DFT results

Q: What does PBEsol give for tetragonal SrPt₂In₂ (No. 139)?
A: The C33 is 144.7 GPa, the C44 is 24.22 GPa, the directionally averaged bare plasma frequency is 5.851 eV, the ħω_p,ab is 5.996 eV, the intraband plasma frequency ωp (E ∥ c) is 5.549 eV and the orientationally averaged ρλ figure of merit is 11.53 10⁻¹⁶ Ω m².

Task: estimate the r2SCAN result for tetragonal AgCuIn₂Te₄ (No. 121) ((001) in-plane biaxial strain of +2%) (remark: doubtful: the gap is so narrow that the bands may be crossed or inverted).
Answer: computed electronic band gap 0.10 eV

Q: What does PBEsol give for Zn2GeO4 (I-42m)?
A: The static k value is 7.6.
Experimentally, Zn2GeO4 (R-3) has a static permittivity of 7.02 (polycrystal, infrared dispersion analysis).

Q: What does PBEsol+DMFT give for Heusler TiCo₂Al (No. 225) ([110] axis strained uniaxially by +2%)?
A: The long-time d-shell moment in the paramagnet (maximum over sites) is 0.360 μB, the maximum instantaneous local moment of a d shell is 1.582 μB and the mass enhancement factor is 1.693.

Q: What does LAK give for full-Heusler VRu₂Si (pressurized to 7.5 GPa) (remark: not the ground state)?
A: The total magnetic moment per atom is 0.25 μB/atom.

Q: What does r2SCAN give for tetragonal PbCdSn₂Sb₄ (No. 82) ((001) in-plane biaxial strain of +1.6%)?
A: The computed electronic band gap is 0.00 eV.

Q: What does r2SCAN give for orthorhombic TiAuZnSi (No. 47) (remark: without LO-TO splitting)?
A: The ω_max(Γ) is 326 cm-1.

Task: estimate the CHGNet 0.3.0+D3(BJ) (machine-learned potential) result for orthorhombic Ba₅P₄ (No. 64) ((001) in-plane biaxial strain of -1.5%).
Answer: volume per atom 31.4 Å3/atom
As measured, unstrained Ba5P4 (Pnma) has a volume of 32.10 Å³/atom (diffraction).

Q: What does N12 give for tetragonal HfGeP (No. 129)?
A: The density of states N(E) averaged over approximately EF ± 0.2 eV is 0.298 states/eV per atom.

Q: What does SevenNet-l3i5+D3(BJ) (machine-learned potential) give for trigonal ordered AlP₀.₇₅As₀.₂₅ (No. 156)?
A: The K0 is 89 GPa.

Q: What does r2SCAN give for orthorhombic PbCd₂S₃ (No. 44) (remark: without LO-TO splitting)?
A: The ω_max(Γ) is 286 cm-1.

Q: What does r2SCAN give for monoclinic Cu₂ZnSnSe₃Te (No. 8) ((001) in-plane biaxial strain of +1.2%) (remark: without LO-TO splitting)?
A: The ω_max(Γ) is 216 cm-1.